{"formula": "Al2ZnW", "sg": "I4/mmm, no. 139", "xc": "DFT (LDA)", "calculated E_gap [eV]": 0.00}
{"formula": "MoTi3Si2", "sg": "Fmm2, no. 42", "xc": "DFT-r2SCAN", "room-temperature resistivity [uOhm cm]": 41.5}
{"formula": "Hf3N", "sg": "P6322, no. 182", "xc": "MS-B86bl", "D(E) averaged from about 0.2 eV below to about 0.2 eV above EF [states/eV per atom]": 0.384}
{"formula": "Na2ZnSiTe4", "sg": "I-4", "xc": "evGW0@r²SCAN", "calculated Eg^dir [eV]": 3.188}
{"formula": "ZnCdSSe", "sg": "R3m, no. 160", "case": "uniaxially strained by -4.5% along [0001]", "xc": "DFT-PBEsol", "total energy per atom referenced to zero strain [meV per atom]": 13.14, "longitudinal stress in uniaxial tension (+) or compression (−) [GPa]": -3.725}
{"formula": "Mn8B3C", "sg": "P422", "xc": "DFT-HSE06", "D(E) averaged from about 0.4 eV below to about 0.4 eV above EF [states/eV per atom]": 0.583, "highest Gamma-point phonon wavenumber of the calculated cell [cm-1]": 628.4}
{"formula": "AlNiRuNb", "sg": "F-43m, no. 216", "xc": "DFT-PBEsol", "D(E) averaged from about 0.2 eV below to about 0.2 eV above EF [states/eV per atom]": 0.989, "mean Fermi velocity ⟨vF⟩ [10⁵ m/s]": 2.854, "VRH shear modulus G [GPa]": 35.60, "Young's modulus (Voigt–Reuss–Hill average) [GPa]": 101.2, "C11 [GPa]": 224.1, "C12 [GPa]": 213.6}
{"formula": "Ta2Mg3CaN6", "sg": "P1, no. 1", "xc": "PET-OMat-S (machine-learned potential)", "frequency of the lowest Γ-point optical mode (negative values denote imaginary frequencies) [cm-1]": 129.1}
{"formula": "InSiS3", "sg": "P-31m", "xc": "rVV10", "frequency of the lowest Γ-point optical mode (negative values denote imaginary frequencies) [cm-1]": 44.62}
{"formula": "WCaS4", "sg": "I41/a, no. 88", "xc": "DFT (LDA)", "formation enthalpy [eV per atom]": -0.99}
{"formula": "Li2TiTeO6", "sg": "Fm-3m", "xc": "mBEEF", "remark": "doubtful", "mh* (harmonic average over directions) [m_e]": 1.409}
{"formula": "Ca4RbKCs2Sb4", "sg": "I4mm, no. 107", "case": "uniaxially strained by -1% along [100]", "xc": "DFT-HSE06", "calculated E_gap [eV]": 2.13}
{"formula": "Mg2Si", "sg": "Fm-3m", "case": "+1% biaxial strain in the (111) plane", "xc": "LAK", "atomic volume [Å³/atom]": 21.3, "measured": "unstrained Mg2Si (Fm-3m): volume = 21.22 Å³/atom (diffraction)"}
{"formula": "Al2ZnSiP4", "sg": "I-42m, no. 121", "xc": "r²SCAN+SOC", "calculated Eg^dir [eV]": 1.746}
{"formula": "ScGaAl2N4", "sg": "Pmm2", "xc": "mBEEF", "remark": "doubtful", "mh* (harmonic average over directions) [m_e]": 2.171}
{"formula": "SrSiN2", "sg": "I-42d, no. 122", "xc": "DFT-HSE06", "calculated E_gap [eV]": 4.65, "measured": "SrSiN2 (P21/c): band gap = 4.2 eV (powder, diffuse reflectance)"}
{"formula": "Ga2AgW", "sg": "P4/mmm, no. 123", "xc": "DFT-r2SCAN", "formation enthalpy [eV per atom]": 0.24}
{"formula": "ZnPbSSe", "sg": "P63mc, no. 186", "xc": "PET-MAD-S 1.6 (machine-learned potential)", "frequency of the lowest Γ-point optical mode (negative values denote imaginary frequencies) [cm-1]": -41.04}
{"formula": "Al2Ru", "sg": "Pmmm", "xc": "DFT-HSE06", "atomic volume [Å³/atom]": 13.8}
{"formula": "In4AsP3", "sg": "Pm-3m, no. 221", "xc": "DFT-r2SCAN", "formation enthalpy [eV per atom]": -0.11}
{"formula": "Pb2CoI6", "sg": "C2/m, no. 12", "xc": "r²SCAN+rVV10", "atomic volume [Å³/atom]": 39.2}
{"formula": "HgPb3STe3", "sg": "Amm2, no. 38", "xc": "DFT-HSE06", "calculated E_gap [eV]": 1.04}
{"formula": "Pd2In", "sg": "Fd-3m", "xc": "MACE-MPA-0 (machine-learned potential)", "atomic volume [Å³/atom]": 18.2}
{"formula": "PtOs4Hf", "sg": "F-43m, no. 216", "xc": "DFT-PBEsol", "frequency of the lowest Γ-point optical mode (negative values denote imaginary frequencies) [cm-1]": -54.46}
{"formula": "zircon-type VScO4", "case": "at 6 gigapascals", "xc": "DFT-r2SCAN", "atomic volume [Å³/atom]": 11.3, "measured": "VScO4 (I41/amd) at ambient pressure: volume = 11.79 Å³/atom (296 K, diffraction)"}
{"formula": "WMo3O12", "sg": "Cm, no. 8", "case": "at 4 gigapascals", "xc": "DFT-r2SCAN", "frequency of the lowest Γ-point optical mode (negative values denote imaginary frequencies) [cm-1]": -100.4, "mean electronic dielectric constant ε∞": 5.320, "mean long-wavelength refractive index": 2.307}
{"formula": "TiHfSi2C4", "sg": "P3m1, no. 156", "xc": "DFT-HSE06", "formation enthalpy [eV per atom]": -0.10}
{"formula": "Re2NbZr", "sg": "P4/mmm, no. 123", "xc": "DFT-HSE06", "D(E) averaged from about 0.2 eV below to about 0.2 eV above EF [states/eV per atom]": 0.478, "mean Fermi velocity ⟨vF⟩ [10⁵ m/s]": 6.219}
{"formula": "tetragonal NbYO4", "sg": "I41/a, no. 88", "case": "uniaxial [001] strain of +1.5%, laterally clamped", "xc": "DFT-HSE06", "calculated E_gap [eV]": 5.48, "measured": "unstrained NbYO4 (monoclinic fergusonite, C2/c): band gap = 4.55 eV (powder, UV-vis diffuse reflectance)"}
{"formula": "In2GaAs2P", "sg": "Cm", "xc": "PET-OMAD-S (machine-learned potential)", "atomic volume [Å³/atom]": 25.3}
{"formula": "GeSi8C", "sg": "R3m", "xc": "DFT-HSE06", "atomic volume [Å³/atom]": 18.4}
{"formula": "GaPdTiLi", "sg": "F-43m, no. 216", "xc": "DFT (LDA)", "remark": "without LO-TO splitting", "highest optical phonon frequency at Γ [cm-1]": 433}